A 2D slab of TiCl₃ (titanium trichloride) (uniaxially strained by +4% along a shortest lattice vector) was studied in r2SCAN meta-GGA, where its ionization potential equals 5.7 eV.

intermetallic ScMo₂AlIn₃ (Cmmm, orthorhombic) (Cmmm ordered phase, 50% dissimilar pairs) was studied in PET-OMat-S (machine-learned potential), where its volume equals 19 Å³ per atom.

A 2D slab of PuBr₃ (plutonium tribromide) was studied in PBEsol+SOC, where its largest spin moment on one atom equals 4.690 μB and its largest orbital moment on one atom, in size equals 3.273 μB.

Within rev-vdW-DF2, Sb₂Si₃S₉ (P6₃/m, hexagonal) (+2% isotropic strain within the (0001) plane) is found to have a hole mass (harmonic mean over directions) of 1.792 m_e, an energy relative to the unstrained cell of 3.009 meV/atom and a mean in-plane stress, positive in tension of 0.952 GPa.

Hg₂Ga₂S₃Te (Pm, monoclinic) was studied in r²SCAN+D4, where its density of states within about 0.2 eV of the Fermi level equals 0.123 states/eV per atom.

Within r²SCAN+D4, intermetallic Ba₄Cu₂Au (P-1, triclinic) (chemically ordered, P-1) (remark: doubtful: it includes the strain energy of another functional's geometry) is found to have an energy relative to the C2/m order of -15.43 meV/atom.

In experiments on CaCo2As2 (I4/mmm), the ordered moment is 0.37 μB (for Co, 10 K, saturation magnetisation). Within HSE06 hybrid DFT, the calcium cobalt arsenide CaCo₂As₂ (I4/mmm, tetragonal) is found to have a density of states within about 0.2 eV of the Fermi level of 0.287 states/eV per atom, a spin polarisation near the Fermi level of 7.23 % and a largest spin moment on one atom of 1.085 μB.

Within HSE06 hybrid DFT, Cd2Au2AsSb (P3m1) is found to have a density of states within about 0.2 eV of the Fermi level of 0.235 states/eV per atom.

Within DFT (PBEsol), intermetallic Nb₃Ta₇ (C2/m, monoclinic) is found to have a volume of 18 Å³ per atom.

Within optB88-vdW, the yttrium zirconium sulfide Y₂Zr₂S₇ (C2/m, monoclinic) is found to have a hole mass (harmonic mean over directions) of 0.670 m_e.

Within TM, the niobium tin platinum sulfide NbSnPtS₆ (P3m1, trigonal) is found to have a theoretical band gap of 0.0 eV.

Li2GeF6 (R3) was studied in DFT (PBEsol), where its density equals 3.410 g/cm³, its mean distance to the nearest neighbour equals 1.854 Å, its lattice constant a equals 4.992 Å, its lattice constant c equals 13.57 Å and its mean distance from the Ge site to its 6 nearest neighbours equals 1.819 Å.

Within DFT (PBEsol), intermetallic FeIr₃ (Pm-3m, cubic) (uniaxial [110] strain of +1.5%) is found to have a volume of 13 Å³ per atom.

Within B3PW91, SiGe₇ (P-4m2, tetragonal) (external pressure of 4.5 GPa) is found to have a theoretical band gap of 1.3 eV.

Within HSE06 hybrid DFT, Ga₃Al₃P₄N₂ (P3m1, trigonal) (-3.6% isotropic strain within the (11-20) plane) is found to have a theoretical band gap of 0.6 eV.

As measured, CF5NS2 (P-1) at ambient pressure has a volume of 15.72 Å³/atom (diffraction). Within r²SCAN+D3(BJ), CF₅NS₂ (P-1, triclinic) (external pressure of 1.5 GPa) is found to have a volume of 13 Å³ per atom.

CaB2O4 (I4/m) was studied in r2SCAN meta-GGA, where its mean electron mass equals 1.30 electron masses.

the barium nickel tantalum oxide Ba₄NiTaO₈ (Cmmm, orthorhombic) was studied in HSE06 hybrid DFT, where its largest spin moment on one atom equals 1.102 μB.

Within HSE06 hybrid DFT, the cadmium tin sulfide CdSnS (P3m1, trigonal) (+2.4% isotropic strain within the (0001) plane) is found to have a density of states within about 0.2 eV of the Fermi level of 0.262 states/eV per atom and a mean Fermi velocity of 7.282 10⁵ m/s.

TaNb3Ni2Si4 (Cm) was studied in PET-OMat-S (machine-learned potential), where its volume equals 14 Å³ per atom.

In₈P₇Sb (P-4m2, tetragonal) was studied in HISS+SOC, where its theoretical smallest direct gap equals 1.348 eV and its hole mass (harmonic mean over directions) equals 0.200 m_e.

Nb4ZnC2As (P-6m2) was studied in MS2, where its density of states within about 0.2 eV of the Fermi level equals 0.351 states/eV per atom.

Within PET-OMat-S (machine-learned potential), intermetallic Co₃CuIn₂ (P3m1, trigonal) (external pressure of 4.5 GPa) is found to have a volume of 14 Å³ per atom.

Pt2Al3 (P-3m1) (+1.2% uniaxial strain along [0001]) was studied in PET-OMat-S (machine-learned potential), where its lowest optical phonon at the zone centre (negative if imaginary) equals 103.9 cm⁻¹.